Calculated properties

According to HSE06, Mg<sub>4</sub>KPAs<sub>2</sub> in P4/mmm has a computed smallest direct gap of 2.010 eV and a hole mass (harmonic mean over directions) of 0.612 m_e.
According to r²SCAN, AlInSb<sub>2</sub> in P3m1 has a computed smallest direct gap of 0.840 eV.
According to HSE06, chalcopyrite GaCuTe<sub>2</sub> (uniaxial strain ∥ [110]: +1%) has a lattice constant a of 6.094 Å, a lattice constant c of 11.97 Å, a density of 5.807 g/cm³, a mean distance to the nearest neighbour of 2.609 Å, a shortest distance from Te to its first shell of neighbours of 2.597 Å and a longest distance from Te to its first shell of neighbours of 2.648 Å. Experiment gives unstrained GaCuTe2 (I-42d) a = 6.024, c = 11.924 Å (X-ray diffraction). Experiment gives unstrained GaCuTe2 (chalcopyrite, I-42d) a density of 5.99 g/cm³.
At the HSE06 level, CaGeTe<sub>2</sub> in P4/mmm shows a density of 5.142 g/cm³ and a mean distance to the nearest neighbour of 3.093 Å.
According to PBEsol, GaBP<sub>2</sub> in P-4m2 has a lowest optical phonon at the zone centre (negative if imaginary) of 161.0 cm⁻¹.
At the HSE06 level, orthorhombic ZnSiN2 in Pna21 (+4.5% shear strain between [001] and [100]) shows a computed smallest direct gap of 5.126 eV, a hole mass (harmonic mean over directions) of 1.128 m_e, an energy relative to the unstrained cell of 6.674 meV/atom and a shear stress of 4.606 GPa.
At the GFN1-xTB (tight binding) level, MgPb<sub>4</sub>Se<sub>2</sub>Te<sub>3</sub> in I4mm (remark: without LO-TO splitting) shows a highest zone-center phonon frequency of 229 cm⁻¹.
At the r2SCANh level, Hg<sub>5</sub>Se<sub>4</sub>Te in R3m ((0001) biaxial strain, ε = +3%) shows a computed smallest direct gap of 0.184 eV.
At the r²SCAN level, Hf<sub>6</sub>CN<sub>2</sub> in P-31m shows a formation energy of -1.17 eV per atom.
According to PBEsol, Ir<sub>6</sub>NbTi<sub>5</sub> in Immm has an elastic Debye temperature of 369.2 K.
According to HSE06, BiF<sub>3</sub> in P6<sub>3</sub>/mmc (under 7.5 GPa) has a change in volume of -5.157 %.
At the PBEsol+SOC level, HfMn<sub>2</sub>TeO<sub>8</sub> in Cmmm (opposite spins on successive (001) layers) shows a largest spin moment on one atom of 3.482 μB, a largest orbital moment on one atom, in size of 0.008 μB and an energy relative to the ferromagnetic start of 147.5 meV per Mn atom.
According to SevenNet-l3i5 (machine-learned potential), PdMn<sub>3</sub>Ti<sub>4</sub> in P4/mmm (uniaxial strain ∥ [110]: +1.6%, transverse dimensions constant) has an energy relative to the unstrained cell of 2.338 meV/atom and a uniaxial stress, positive in tension of 3.294 GPa.
According to PET-OMat-S (machine-learned potential), BiNiPd<sub>6</sub> in P4/mmm has a lowest optical phonon at the zone centre (negative if imaginary) of 67.25 cm⁻¹.
At the PBEsol level, GaWCl<sub>6</sub> in F-43m shows a density of states within about 0.2 eV of the Fermi level of 0.867 states/eV per atom.
At the PBEsol+DMFT level, AlNi<sub>12</sub>P<sub>3</sub> in P4/mmm (under 12 GPa) shows a largest lasting moment of a d shell in the paramagnet of 0.084 μB, a largest instantaneous moment of a d shell of 1.007 μB and a mass enhancement of the quasiparticles of 1.382.